First-principles data

Ta₂O₅ in Cm | WC (remark: doubtful: it includes the strain energy of another functional's geometry) | formation energy: -2.8 eV/atom; vs expt.: Ta2O5 (phase not stated): formation enthalpy -489 kcal/mol (298 K)
Hf(0001) in P6/mmm, 13.1 Å thick layer | PBE (remark: doubtful: it includes the strain energy of another functional's geometry) | surface energy: 1.6 J/m2
ordered Ta₀.₂₅Nb₀.₇₅O₂ in Cmmm | PBEsol | density of states within about 0.4 eV of the Fermi level: 0.468 states/eV per atom
Y₂AlSi₂(100) in Immm, 4.1 Å thick layer | r2SCAN (remark: doubtful) | density of states within about 0.2 eV of the Fermi level: 0.394 states/eV per atom
hexagonal CsMgCl3 in P63/mmc, neutral Cs vacancy, 30-atom cell | r2SCAN | mean outward shift of the defect site's first shell of neighbours: 0.029 Å | largest shift of a host atom: 0.047 Å
FeB₄(010) in Pnnm, 7.9 Å thick layer | LDA (remark: doubtful) | work function: 6.0 eV
rock-salt ZrN in Fm-3m, neutral N vacancy, 54-atom cell, N-rich | r2SCAN (remark: doubtful) | formation energy: 3.9 eV
3R-MoTe2 in R3m, sheet, 1 layer | r2SCAN | ionization energy: 5.0 eV; vs expt.: MoTe2 (P63/mmc): ionisation energy 4.9 eV ((0001) face, photoemission)
Mg₆ZnO₇ in C2/m | r2SCAN | calculated widest gap near the Fermi level: 4.584 eV | calculated gap between filled and empty levels: 4.584 eV
B₄N₃P in R-3m | PBE+D3(BJ) | volume: 11 Å³/atom
Ta₃Zr₂NbN₃ in Cm | PBEsol | formation energy: -1.2 eV/atom
tetragonal WSi₂(110), 11.4 Å thick layer | PET-MAD-S 1.6 (machine-learned potential) | surface energy: 2.3 J/m2
Ta₂Fe₂BiSb in P-4m2 | r2SCAN | density: 12.50 g/cm³ | mean distance to the nearest neighbour: 2.582 Å | mean distance from Sb to its 4 nearest neighbours: 2.570 Å | mean distance from Bi to its 4 nearest neighbours: 2.608 Å
Co₃Fe₃P₄ in Pmm2 | PBE | net magnetic moment: 0.4 μB/atom
SiO2 in C2221 | PBEsol | calculated band gap: 5.5 eV; vs expt.: SiO2 (phase not stated): band gap 9.0 eV (indirect)
PdNi₃Ge₂Si₂ in Pm, substitutional Bi on the Ge site (Bi_Ge) (next to 2 Ge, 4 Ni and 2 Pd), dopant: Bi, 25% | PBE | density of states within about 0.4 eV of the Fermi level: 0.371 states/eV per atom
HfTiVN3 in Imm2 | optB88-vdW (remark: doubtful: it includes the strain energy of another functional's geometry) | formation energy: -1.9 eV/atom
HfPt₂S₆ in P-31m, nanosheet, 1-layer-thick film | PBE+D3(BJ) | electron affinity: 4.6 eV
Ag₃In in P-3m1 | r2SCAN | volume: 19 Å³/atom; vs expt.: Ag3In (Pm-3m): volume 17.79 Å³/atom (diffraction)
In₆Se₃TeS₂ in Cm | r²SCAN+rVV10 | formation energy: -0.6 eV/atom
Se in P3₁21, substitutional Br (Br_Se), 1 out of 27 | r²SCAN+rVV10 (remark: doubtful: it includes the strain energy of another functional's geometry) | substitution energy: 0.6 eV
Ta2Nb2C3 in R3m, V substituting for Ta (3-fold site), 1 in 8 | PBEsol | lattice constant a: 3.100 Å | lattice constant c: 30.40 Å | mean distance from the doped site to its 3 nearest neighbours: 2.015 Å | change in volume per atom: -1.029 %
W2S3Se in Cm, sheet, 2 layers | PET-OMAD-S+D3(BJ) (machine-learned potential) | cleavage energy: 0.9 J/m2
In₄Ga₂Se₅S, nanosheet | HSE06@PBE | calculated widest gap near the Fermi level: 2.513 eV | calculated gap between filled and empty levels: 2.513 eV
ordered Sc₀.₅Al₀.₅N(010) in C2/m, 4.5 Å thick layer | PBEsol | calculated smallest direct gap: 0.448 eV
ZrSi₂O₆ in C222 | PBEsol | lattice constant a: 5.184 Å | lattice constant b: 9.907 Å | lattice constant c: 6.004 Å | density: 2.621 g/cm³ | mean distance to the nearest neighbour: 1.658 Å | mean distance from Zr to its 4 nearest neighbours: 1.946 Å
Y₃In₃GaAlN₈ in C222 | SevenNet-l3i5+D3(BJ) (machine-learned potential) | volume: 13 Å³/atom
In₂GaAsSb₂ in Imm2 | r2SCAN | formation energy: -0.3 eV/atom
Ni₃Fe(100) in I4/mmm, 5.3 Å thick layer | PBE | net magnetic moment: 1.3 μB/atom
WGeSi in C2/m, neutral W-site vacancy (V_W), 36-atom simulation cell, with respect to the elemental phases | PBE (remark: doubtful: it includes the strain energy of another functional's geometry) | formation energy: 1.9 eV
HfSSe, neutral Se-site vacancy (V_Se) (site 1 of 3) in a sheet, 27-atom simulation cell, with respect to the elemental phases | LDA (remark: doubtful: it includes the strain energy of another functional's geometry) | formation energy: 2.9 eV
Sn4GeCSi10 in Pm | PBE | volume: 23 Å³/atom